- SnPtS$_4$, isolated sheet: AM05 calculated minimum direct band gap 1.727 eV
- pre-perovskite lead titanate in I4/m, #87: DFT (r2SCAN) calculated minimum direct band gap 2.754 eV
- SnGeSiN$_4$ in Pm, #6: rSCAN calculated minimum direct band gap 1.943 eV
- GaInCu$_2$O$_4$ in P2/m, #10: B3LYP calculated minimum direct band gap 2.688 eV
- ordered InGa0.5Al0.5O3 in P-6m2, no. 187: HSE06@PBE calculated minimum direct band gap 3.499 eV
- defect chalcopyrite CdAl2Se4 in I-4, +2.4% biaxial strain in the (001) plane, other dimensions held: DFT (PBEsol) calculated minimum direct band gap 1.915 eV; vs experimental value: unstrained CdAl2Se4 (I-4): band gap = 2.95 eV (single crystal, 295 K, transmittance and reflectance)
- Ga$_3$PAsSb in P3m1, #156: r2SCAN0 calculated minimum direct band gap 1.303 eV
- CaPbZr2O6 in P4/mmm: TPSS calculated minimum direct band gap 3.451 eV
- cadmium sulfide (CdS) in P6$_3$mc, #186: AM05 calculated minimum direct band gap 1.041 eV; vs experimental value: CdS (β, zincblende, F-43m): band gap = 2.5 eV
- GeSi$_2$O$_6$ in C222, #21, ε$_{biax}$ = +2.4% in the (100) plane: HSE06@PBE calculated minimum direct band gap 6.442 eV
- Zr$_3$SiO$_8$ in P4/mmm, #123, P = 4.5 GPa: DFT (PBE) calculated minimum direct band gap 1.011 eV
- Ga$_2$TeSe in R3m, #160: optB86b-vdW calculated minimum direct band gap 0.382 eV; vs experimental value: GaTe0.5Se0.5 (alloy, monoclinic, C2/m): band gap = 1.8 eV (nanostructure, photoluminescence)
- AlInGa6P2As6 in Cm, +0.75% shear strain between [100] and [010]: HSE06@PBE calculated minimum direct band gap 1.471 eV
- AgLiF$_2$ in R$\bar{3}$m, #166: GW (G₀W₀@PBEsol) calculated minimum direct band gap 4.015 eV
- Ge3Si3N8 in Pm, +1.5% biaxial strain in the (100) plane: HSE06@PBE calculated minimum direct band gap 4.488 eV
- Zn$_2$SiGeP$_4$ in Pc, #7, biaxially strained by +3.6% in the (010) plane, cell otherwise fixed: DFT (PBEsol) calculated minimum direct band gap 1.036 eV
- MgCdGe2O6 in R3, on the lattice of MgCdSn2O6: HSE06@PBE calculated minimum direct band gap 2.672 eV
- orthorhombic-I HfO2 in Pbca: HSE06@PBE calculated minimum direct band gap 5.859 eV; vs experimental value: HfO2 (monoclinic, P21/c): smallest direct gap = 5.61 eV (powder, 300 K, diffuse reflectance)
- ZrGeSi$_2$O$_8$ in C2/m, #12, P = 8 GPa: DFT (r2SCAN) calculated minimum direct band gap 3.679 eV
- ScGe$_2$SbS$_5$, isolated sheet: AM05 calculated minimum direct band gap 0.885 eV
- zinc telluride (ZnTe), ε$_{biax}$ = -0.75% in the (001) plane: GW (G₀W₀@PBE) calculated minimum direct band gap 1.967 eV; vs experimental value: unstrained ZnTe (sphalerite, F-43m): band gap = 2.25 eV (at Γ)
- bromellite (beryllium oxide): hybrid DFT (HSE06) calculated minimum direct band gap 9.517 eV; vs experimental value: band gap = 10.6 eV (wurtzite)
- In3GaSe4 in Pm, -2.4% uniaxial strain along [100]: HSE06@PBE calculated minimum direct band gap 1.113 eV
- Na$_4$SiCO$_6$ in C2, #5: HSE03 calculated minimum direct band gap 4.362 eV
- SnGe$_2$O$_6$ in C2, #5: HSE06@PBE calculated minimum direct band gap 4.463 eV
- layered hexagonal aluminum nitride: GW (G₀W₀@PBE) calculated minimum direct band gap 4.749 eV; vs experimental value: AlN (F-43m): smallest direct gap = 5.93 eV (film, spectroscopic ellipsometry)
- CdZnSeTe in Pmm2, #25, -2% [010] uniaxial strain: HSEsol calculated minimum direct band gap 1.427 eV
- NaAsF6 in R-3: DFT (r2SCAN) calculated minimum direct band gap 6.239 eV
- GeBiSb$_3$Te$_7$ in P3m1, #156: PBE0@PBE (remark: doubtful: the step to a band edge, which was taken from another method's bands, may not hold here) calculated minimum direct band gap 0.816 eV
- In$_3$Sc$_4$N$_7$ in C2/m, #12, -2% [010] uniaxial strain: hybrid DFT (HSE06) calculated minimum direct band gap 2.921 eV
- chalcopyrite lithium aluminum telluride: HSE06@PBE calculated minimum direct band gap 3.047 eV
- InCu$_2$LaO$_4$ in C2/m, #12, ε$_{biax}$ = -1% in the (001) plane: HSE03 calculated minimum direct band gap 2.285 eV